DFT results

orthorhombic VScGe4 (space group F222, No. 22), (110) face, 4.4 Å thick film by LDA -> density of states N(E) averaged over approximately E_F ± 0.2 eV 0.655 states/eV per atom
ScSbSeTe2, Hg substituting for Sb in a sheet, 1 in 7 by r²SCAN (remark: doubtful) -> energy of substitution 0.20 eV
trigonal Pd4TiTe6Se4 (space group P3m1, No. 156), I(Te) center (site 1 of 6), with 16.7% iodine by LDA -> density of states N(E) averaged over approximately E_F ± 0.4 eV 0.555 states/eV per atom
orthorhombic ordered Si0.5Ge0.5 (space group Imm2, No. 44), (110) face, H-terminated 10.3 Å slab by r²SCAN -> E_vac − E_VBM 4.58 eV
hexagonal BiSnMn6 (space group P-6m2, No. 187), V(Mn)^× center (12-fold site), calculated in a cell of 24 atoms by LDA -> density of states N(E) averaged over approximately E_F ± 0.4 eV 1.103 states/eV per atom, near-E_F spin polarization 9.98 %, total spin magnetic moment of the cell 35.28 μB, maximum local spin moment 3.137 μB
monoclinic W3NbS5Se3 (space group Cm, No. 8), Se(S)^× center (site 2 of 5), calculated in a cell of 24 atoms by PBE+D3(BJ) (remark: doubtful) -> density of states N(E) averaged over approximately E_F ± 0.4 eV 0.251 states/eV per atom
rhombohedral BiAsSeTe2 (space group R3m, No. 160), two-dimensional (2D) nanosheet, 1L by PBE+D3(BJ) -> CBM depth below vacuum 4.33 eV
orthorhombic Zr2CN (space group Pmmm, No. 47), N(i)^× center, 32-atom supercell under +3% (100) biaxial strain ({110} of the parent cubic lattice) by r²SCAN+SOC -> density of states N(E) averaged over approximately E_F ± 0.4 eV 0.251 states/eV per atom
monoclinic ordered Zr0.5Ti0.5O2 (space group C2/m, No. 12), (100) face, 15.4 Å thick film by PBE -> average nearest-neighbor distance ⟨d_NN⟩ 1.979 Å, slab thickness between the outermost nuclei 14.21 Å, separation of the closest pair of atoms 1.914 Å
orthorhombic SnGeSi4 (space group Imm2, No. 44), (100) face, H-terminated 4.0 Å slab by HSE06@PBE -> calculated band gap E_g 2.26 eV
hexagonal MoTe2 by LDA -> cell volume per atom 24.1 Å³ per atom; vs experimental value: volume = 24.96 Å³/atom (diffraction)
monoclinic Ga2InSc3N6 (space group Cm, No. 8), In(Sc)^× center (site 2 of 3), calculated in a cell of 24 atoms by PBEsol0 -> calculated widest band gap in the vicinity of the Fermi level 3.696 eV, calculated energy separation between the highest filled and lowest empty states 3.696 eV
monoclinic InPd2Rh2Mn (space group Pm, No. 6) by MACE-MPA-0 (machine-learned potential) -> formation energy -0.26 eV atom⁻¹
W2MoSi6 (space group C2/m), (001) surface, 17.9 Å film by r²SCAN -> density of states N(E) averaged over approximately E_F ± 0.2 eV 0.286 states/eV per atom
cubic MgO (space group Fm-3m, No. 225), Sb(Mg) center, 1 in every 16 substituted by PBEsol -> total spin magnetic moment of the cell 0.969 μB, maximum local spin moment 0.191 μB
alpha-quartz GeO2 (space group P3221, No. 154), (0001) face, 15.2 Å thick film by PBEsol -> CBM depth below vacuum 4.91 eV
rock-salt RbBr (space group Fm-3m), (110) surface, 14.5 Å film by PBE+D3 -> E_vac − E_VBM 5.47 eV
orthorhombic PtZrSi2 (space group Pmn21, No. 31) by optB88-vdW (remark: doubtful: it includes the strain energy of another functional's geometry) -> formation energy -0.62 eV atom⁻¹
tetragonal CaN2 (space group I4/mmm, No. 139), B(N) center, 1 in every 16 substituted by LDA -> density of states N(E) averaged over approximately E_F ± 0.4 eV 0.450 states/eV per atom
monoclinic NiPS3 (space group C2/m, No. 12) by PBE+D3(BJ) (remark: not the ground state) -> cell volume per atom 17.8 Å³ per atom
wurtzite GaAs, (10-10) face, 10.3 Å thick film by PBEsol -> CBM depth below vacuum 3.80 eV; vs experimental value: GaAs (F-43m): electron affinity = 4.07 eV (300 K)
zincblende GaSb (space group F-43m, No. 216), (110) face, 6.5 Å thick film by PBEsol -> work function 4.65 eV; vs experimental value: work function = 4.76 eV (single crystal, (110) face, p-type)
rhombohedral Co2Zr2PSb (space group R3m, No. 160), (11-20) face, 6.3 Å thick film by SevenNet-l3i5 (machine-learned potential) -> surface formation energy 1.52 J/m²
monoclinic Bi4Sb4S6Te3Se3 (space group Pm, No. 6) by PBE+D3 -> mixing enthalpy with respect to Cm Bi2Sb2S3Se3 and Cm Bi2Sb2S3Te3 10.75 meV/atom
orthorhombic SnBa (space group Cmcm, No. 63) by PBEsol (remark: doubtful) -> average band velocity magnitude at E_F 3.117 10⁵ m/s
hexagonal Ni7Si4 (space group P-6m2, No. 187), Pt(Ni) center (next to 3 Si), 1 in every 21 substituted by PBEsol -> cell parameter a 3.852 Å, c-axis lattice parameter 9.733 Å, mean dopant–neighbour distance over the 3 closest atoms 2.316 Å, relative change in volume per atom 1.946 %
WMo (space group Imma), (001) surface, 4.4 Å film by EAM (force field) -> surface formation energy 2.38 J/m²
rhombohedral NbVC2 (space group R-3m, No. 166), O(i)^× center, vs. pure elements, 28 atoms/cell by revTPSS (remark: doubtful: it includes the strain energy of another functional's geometry) -> formation enthalpy 2.38 eV
ZrSi2-type HfSi2, (001) face, 3.6 Å thick film by PBEsol -> work function 4.35 eV; vs experimental value: HfSi2 (Cmcm): work function = 4.51 eV (298 K)
alpha-GeS, two-dimensional (2D) nanosheet, 1L by HSE06@PBE -> E_vac − E_VBM 5.35 eV; vs experimental value: GeS (orthorhombic layered, Pnma): ionisation energy = 5.74 eV (XPS)
orthorhombic NiTiSi2 (space group Pmn21, No. 31) by PBE -> cell parameter a 3.807 Å, length of lattice vector b 5.524 Å, c-axis lattice parameter 4.987 Å, D_calc 5.154 g cm⁻³, average nearest-neighbor distance ⟨d_NN⟩ 2.422 Å, separation of the closest pair of atoms 2.367 Å
rhombohedral BiSbSe2Te (space group R3m, No. 160), I(Te) center, 1 in every 7 substituted by r²SCAN+D3(BJ) -> cell parameter a 4.208 Å, c-axis lattice parameter 29.58 Å, mean dopant–neighbour distance over the 6 closest atoms 3.339 Å, relative change in volume per atom 1.329 %